DFT results

We ran r²SCAN on B₃N₂As (space group P6₃/mmc, #194) (remark: doubtful: it includes the strain energy of another functional's geometry) and found that its ΔEf is 0.4 eV per atom.
We ran SevenNet-0 (machine-learned potential) on SiCO₄ (space group P2, #3) and found that its volume per atom is 10 Å^3/atom.
When TiHfCN (space group Cm, #8) is calculated with PET-MAD-S 1.6 (machine-learned potential), the VRH shear modulus G is 168.4 GPa, the E_VRH is 405.7 GPa, the isotropic Poisson ratio (VRH) is 0.205, the longitudinal sound speed in the polycrystalline material is 6.906 km s⁻¹, the transverse elastic wave velocity in the polycrystal is 4.208 km s⁻¹ and the θD^el is 621.9 K. In experiments on TiHfCN (alloy, Fm-3m), the Poisson's ratio is 0.21 (sound velocity).
We ran GFN1-xTB (tight binding) on WNbS₂Se₂ (space group P3m1, #156) and found that its density of states N(E) averaged over approximately EF ± 0.2 eV is 0.770 states/eV per atom, its C11 is 139.0 GPa, its C12 is 34.16 GPa, its C13 is 16.19 GPa, its C33 is 93.30 GPa and its C44 is -2.87 GPa.
We ran PBE+U on Fe₂ReOsO₈ (space group P2₁/m, #11) and found that its volume per atom is 11 Å^3/atom.
When Ga6Al2NP7 (space group Pm) (-0.8% biaxial strain in the (100) plane) is calculated with MACE-MPA-0+D3(BJ) (machine-learned potential), the volume per atom is 19 Å^3/atom.
When LaAgV2O6 (space group P4/mmm) is calculated with WC, the magnetic moment per atom is 0.2 μ_B/atom.
When TiNiSi (space group F-43m) is calculated with GGA-PBEsol, the D_calc is 5.316 g/cc, the mean nearest-neighbour distance is 2.390 angstrom, the lattice constant a is 5.521 angstrom and the mean distance between the silicon site and the 4 closest atoms is 2.390 angstrom.
We ran GGA-PBE on BaNi₂As₂ (space group I4/mmm, #139) (constrained to the BaMo₂As₂ lattice) and found that its computed band-gap energy is 0.0 eV. In the lab, unstrained BaNi2As2 (I4/mmm) shows a band gap of 0 eV (metallic, no gap).
We ran GGA-PBE on MgZn₃O₄ (space group P3m1, #156) ((0001) biaxial strain, ε = -1.2%) (remark: doubtful) and found that its direction-averaged optical dielectric constant is 4.370 and its long-wavelength index of refraction (isotropic average) is 2.090.
We ran GFN1-xTB (tight binding) on SnSi2Ge3 (space group Imm2) and found that its lowest optical phonon frequency at Γ (imaginary shown as negative) is 52.41 cm-1.
When Sr2LaCo3O7 (space group P2) is calculated with PBE+U, the highest spin moment of any atom is 2.540 μB.
When Mo₄SeTe₇ (space group Pm, #6) is calculated with SCAN (remark: doubtful), the hole eff. mass (directional harmonic avg.) is 1.965 m_e.
When ScIn3Al2N6 (space group P3m1) is calculated with DFT-LDA, the average electron effective mass is 0.18 m_e.
When HfS₃ (hafnium trisulfide) (space group P2₁/m, #11) (uniaxial strain ε = -3% along [001]) is calculated with GGA-PBE, the computed minimum direct energy gap is 1.086 eV. In the lab, HfS3 (monoclinic ZrSe3-type, P21/m) shows a smallest direct gap of 2.3 eV (nanostructure, UV-vis-NIR absorption).
When CaLaCo₃O₇ (space group P2₁, #4) is calculated with PBE+U, the ΔEf is -2.2 eV per atom.